rev-vdW-DF2 run on Mn2Cl2BrI in Cm, spins parallel finished: mean atomic volume = 26.0 A^3/atom
r²SCAN run on monoclinic Zn₂P₂O₇ in #14 finished: mean atomic volume = 10.9 A^3/atom [experiment: Zn2P2O7 (C2/c): volume 11.02 Å³/atom (350 K, diffraction)]
HSE06 run on AgBC4PN3 in R3m, +2.4% uniaxial strain along [11-20] finished: mean atomic volume = 21.0 A^3/atom
r²SCAN run on hexagonal Ti₃Cu₂Ga₃ in #189 finished: mean atomic volume = 14.9 A^3/atom
r²SCAN run on Ag4Hg2Sn2SOTe6 in Cm finished: mean atomic volume = 30.6 A^3/atom
GGA-PBEsol run on monoclinic MgZn₂Hg₂Te₅ in #8 finished: mean atomic volume = 31.5 A^3/atom
GGA-PBEsol run on HfPd4Al3 in R-3m finished: mean atomic volume = 15.1 A^3/atom
PET-OMat-S (machine-learned potential) run on monoclinic Cd₃Zn₂Se₃TeS in #8 finished: mean atomic volume = 27.6 A^3/atom